First-principles data

At the SevenNet-0 (machine-learned potential) level, Cu4GeSiO8 in I-4 (remark: doubtful: it relaxed to a cell whose proportions differ from the given one's by over 8%) shows a cell volume per atom of 11.9 Å³/atom.
According to PBE, TiTaSi2 in R-3m (+2% biaxial strain in the (0001) plane) has a cell volume per atom of 16.9 Å³/atom.
At the PBE+U level, NaTi2V6O13 in P1 shows a cell volume per atom of 11.6 Å³/atom.
According to PBEsol, MoNbCrN3 in Imm2 has a cell volume per atom of 9.7 Å³/atom.
At the PBE level, Sc3InN4 in C2/m (C2/m order with 46% unlike pairs) shows a cell volume per atom of 11.9 Å³/atom.
At the PET-OMat-S+D3(BJ) (machine-learned potential) level, Y2S2Se in P-3m1 shows a cell volume per atom of 32.1 Å³/atom.
According to PET-MAD-S 1.6 (machine-learned potential), monoclinic ZrO2 in P2_1/c has a cell volume per atom of 11.8 Å³/atom. Measurements on ZrO2 (P21/c) find a volume of 11.88 Å³/atom (diffraction).
At the SevenNet-l3i5+D3(BJ) (machine-learned potential) level, In2SeS in P-6m2 shows a cell volume per atom of 28.3 Å³/atom.
According to GFN1-xTB (tight binding), Nb5S4 in I4/m has a cell volume per atom of 17.5 Å³/atom.
At the Stillinger-Weber (force field) level, CdHgSeTe in P3m1 (-1.5% [0001] uniaxial strain) shows a cell volume per atom of 30.5 Å³/atom.
According to PET-MAD-S 1.6+D3(BJ) (machine-learned potential), CdI2-type HfS2 ((0001) biaxial strain, ε = +1.6%) has a cell volume per atom of 22.9 Å³/atom.
At the r2SCAN level, HfTiS4 in P-4m2 shows a cell volume per atom of 19.4 Å³/atom.
At the CHGNet 0.3.0 (machine-learned potential) level, HfVSe4 in P4/mmm shows a cell volume per atom of 21.5 Å³/atom.
According to PET-OMat-S+D3(BJ) (machine-learned potential), SnTi3N4Cl4 in Cmm2 has a cell volume per atom of 17.2 Å³/atom.
At the PBEsol level, Zn2SnGeO6 in R3 ((10-10) biaxial strain, ε = +1.5%) shows a cell volume per atom of 10.6 Å³/atom.
According to PET-OMAD-S (machine-learned potential), Zn2SSe in P3m1 has a cell volume per atom of 20.8 Å³/atom.